## Cd5S3Te2 (I-4m2), -0.75% uniaxial strain along [001]
HSE06 hybrid DFT results
computed band gap Eg: 1.35 eV
lab value: CdS0.6Te0.4 (alloy): optical gap 1.54 eV (film, direct allowed transition, Tauc plot)

## TaMn4Rh (F-43m)
r2SCAN meta-GGA results
mass per unit volume: 11.46 g/cm³
average nearest-neighbor distance: 2.455 Å
cell parameter a: 6.634 Å
average of the 16 shortest interatomic distances from the Rh site: 2.778 Å

## Sr2CAs2ClBr (Cm), uniaxial strain ∥ [010]: -1.5%
WC results
mean atomic volume: 28.4 Å3/atom

## Sr-Al-Sn compound SrAlSn (P-6m2)
r2SCAN meta-GGA results
remark: without LO-TO splitting
top zone-centre optical mode: 324 cm-1

## SnS (tin sulfide) (P3m1), biaxial ε∥ = -0.75%, (0001) plane
rev-vdW-DF2 results
remark: doubtful: it relaxed to a cell whose proportions differ from the given one's by over 8%
mean atomic volume: 27.2 Å3/atom
lab value: unstrained SnS (Pnma): volume 24.54 Å³/atom (diffraction)

## L12 Pt3Sn, biaxial ε∥ = -2%, (001) plane
HSE06 hybrid DFT results
mean atomic volume: 15.9 Å3/atom
lab value: unstrained Pt3Sn (Pm-3m): volume 16.00 Å³/atom (diffraction)

## V-Al compound V2Al (I4/mmm)
HSE06 hybrid DFT results
remark: without LO-TO splitting
top zone-centre optical mode: 354 cm-1

## CuCd2AlS4 (copper cadmium aluminum sulfide) (I-4)
GGA-PBEsol results
hole eff. mass (directional harmonic avg.): 0.446 m₀
Hill-averaged shear modulus GH: 24.82 GPa
E_Hill: 66.99 GPa
elastic stiffness constant C11: 96.04 GPa
elastic stiffness constant C12: 65.13 GPa